Calculated properties

formula; symmetry; functional; remark; result; lab value
ThMnCo4; P-6m2; DFT (r2SCAN); -; "largest atomic moment 3.21 μB; magnetisation 1.19 T; size of the spin polarisation at Fermi level 64 %; lead of parallel spins over the best other order 62 meV per magnetic atom"; -
rhombohedral Sc₅MoS₉; R3, No. 146; DFT (r2SCAN); -; net moment 0.00 μB per atom; -
KNiCoF6; P4mm; r2SCAN+U; -; "largest atomic moment 3.03 μB; magnetisation 0.00 T; lead of parallel spins over the best other order -121 meV per magnetic atom"; -
rhombohedral TlScSe₂; R-3m, No. 166; hybrid DFT (HSE06); -; "calculated least direct gap 2.02 eV; density 6.45 g/cm³; energy above competing phases -30 meV/atom"; -
tetragonal In₂TiBr₆; P4/mnc, No. 128; r2SCAN+rVV10; -; energy of formation -1.10 eV per atom; -
orthorhombic Rb₂MgSnO₄; Pnnm, No. 58; r2SCAN+rVV10; -; "shear modulus 58 GPa; Young's modulus 146 GPa"; -
hexagonal YPdAl; -; DFT (PBE); -; volume 20.1 Å³ per atom; -
tetragonal GdPd₂Bi; I4/mmm, No. 139; DFT (r2SCAN); -; "largest atomic moment 7.07 μB; magnetisation 0.00 T; size of the spin polarisation at Fermi level 0.0 %; lead of parallel spins over the best other order -4.2 meV per magnetic atom"; -
orthorhombic sodium metagermanate (Na₂GeO₃); Cmc2₁, No. 36; DFT (r2SCAN); -; "density 3.36 g/cm³; energy above competing phases -60 meV/atom; cohesive energy 4.37 eV/atom"; density = 3.31 g/cm³ (orthorhombic)
SrNi5Sn3; Cmcm; DFT (r2SCAN); -; net moment 0.00 μB per atom; -
trigonal MgAl₂Se₄; P-3m1, No. 164; HSEsol; -; volume 23.3 Å³ per atom; -
hexagonal Cs₃Fe₂Br₉; P6₃/mmc, No. 194; r2SCAN+rVV10; -; net moment 0.00 μB per atom; -
antifluorite Rb2O; Fm-3m; diffusion Monte Carlo on cohesion (with LDA's fixed nodes); -; cohesive energy by diffusion Monte Carlo 2.52 eV per atom; cohesive energy = 743 kJ/mol, or 2.57 eV per atom (atomization energy of the solid, per formula unit)
triclinic Ni₇In₂Si₈O₂₆; P1, No. 1; DFT (r2SCAN); the magnetic order is undecided; "largest atomic moment 1.67 μB; magnetisation 0.16 T; lead of parallel spins over the best other order -1 meV per magnetic atom"; -
Fe4GeN5; P1; DFT (r2SCAN); -; "density 5.41 g/cm³; energy above competing phases 44 meV/atom; cohesive energy 4.75 eV/atom; states at Fermi level 0.12 per eV per atom"; -
orthorhombic BeCo₂O₄; Pnma, No. 62; r2SCAN+U; -; volume 8.1 Å³ per atom; -
orthorhombic Ag₂CuPS₄; Pmn2₁, No. 31; DD-r2SCANH with spin-orbit coupling; -; calculated band gap 2.37 eV; -
monoclinic KInSn₂S₆; C2/m, No. 12; hybrid DFT (HSE06); -; calculated band gap 2.57 eV; KInSn2S6 (layered SnS2-derived, trigonal, R-3m): band gap = 2.17 eV (powder, 300 K, UV-Vis diffuse reflectance)
orthorhombic USeS; Pnma, No. 62; DFT (PBE); -; "density 8.94 g/cm³; energy above competing phases -34 meV/atom; cohesive energy 5.29 eV/atom; states at Fermi level 2.30 per eV per atom"; -
haydeeite (Cu₃Mg(OH)₆Cl₂); -; r2SCAN+rVV10; -; "density 3.39 g/cm³; energy above competing phases -21 meV/atom; cohesive energy 3.90 eV/atom"; -
hexagonal Ta₂Fe₃Al; P6₃/mmc, No. 194; DFT (r2SCAN); -; "largest atomic moment 2.16 μB; magnetisation 0.00 T; size of the spin polarisation at Fermi level 0.0 %; lead of parallel spins over the best other order -21 meV per magnetic atom"; -
orthorhombic TiV₂Si₄Sb₂; Cmcm, No. 63; DFT (PBE); -; "shear modulus 104 GPa; Young's modulus 247 GPa"; -
orthorhombic Cs₂TaO₂N; Cmcm, No. 63; DFT (r2SCAN); -; net moment 0.00 μB per atom; -
orthorhombic NbVW₂; Immm, No. 71; DFT (r2SCAN); -; energy of formation -0.04 eV per atom; -
Li2MnTeO6; P-31c; r2SCAN+U; -; rise of pressure for each kelvin at fixed volume and 300 K by r2SCAN+U 2.64 MPa/K; -
monoclinic potassium germanium triiodide (KGeI₃); P2₁/m, No. 11; r2SCAN+rVV10; -; "density 4.15 g/cm³; energy above competing phases 34 meV/atom; cohesive energy 2.70 eV/atom"; -
Pb2GaCl7; P21/m; r2SCAN+rVV10; -; "density 4.26 g/cm³; energy above competing phases 13 meV/atom; cohesive energy 3.27 eV/atom"; -
tetragonal RbFeN; P4/nmm, No. 129; r2SCAN+rVV10; -; volume 21.4 Å³ per atom; -
Gd3InN; Pm-3m; DFT (PBE); -; net moment 0.00 μB per atom; -
monoclinic LiSrAgTe₂; P2/m, No. 10; r2SCAN+rVV10; -; volume 28.6 Å³ per atom; -
orthorhombic PdSbO₄; Cmmm, No. 65; DFT (r2SCAN); -; "density 6.98 g/cm³; energy above competing phases 34 meV/atom; cohesive energy 4.02 eV/atom; states at Fermi level 0.19 per eV per atom"; -
tetragonal LiFeCrF₆; P4₂nm, No. 102; DFT (PBE); -; energy of formation -2.49 eV per atom; -